Calculated properties

Task: estimate the DFT (r2SCAN) result for Ge₂IrO₆ (space group C2/c).
Answer: calculated bandgap energy 0.48 eV

When NaCl (Fm-3m) is measured, the band gap is 8.5 eV.
Task: estimate the r2SCAN+rVV10 result for halite (NaCl).
Answer: calculated bandgap energy 5.98 eV

Q: What does r2SCAN+U give for KMoO₂ (space group R3̄m)?
A: The calculated bandgap energy is 3.43 eV.

Q: What does hybrid DFT (HSE06) give for Bi2S6O21 (space group P-1)?
A: The calculated bandgap energy is 6.02 eV.

Task: estimate the r2SCAN+U result for GdNi₃O₆ (space group C2/m).
Answer: calculated bandgap energy 0.58 eV

Q: What does DFT (r2SCAN) give for Ti₂SiO₆ (space group P4₂/mcm)?
A: The calculated bandgap energy is 3.83 eV.

Q: What does hybrid DFT (HSE06) give for LiBe3BO5 (space group Pmn21)?
A: The calculated bandgap energy is 9.58 eV.

Task: estimate the hybrid DFT (HSE06) result for ScZr2SiP2S12Cl (space group P-1).
Answer: calculated bandgap energy 2.70 eV

Q: What does hybrid DFT (HSE06) give for V₂W₂O₉ (space group R3̄c)?
A: The calculated bandgap energy is 1.75 eV.

Q: What does r2SCAN+rVV10 give for Si₂Se₃ (space group P1)?
A: The calculated bandgap energy is 2.61 eV.

Task: estimate the r2SCAN+rVV10 result for Ni₃GeS₅ (space group Pmn2₁).
Answer: calculated bandgap energy 0.00 eV

Task: estimate the DFT (r2SCAN) result for Ti8Si (space group Cm).
Answer: calculated bandgap energy 0.00 eV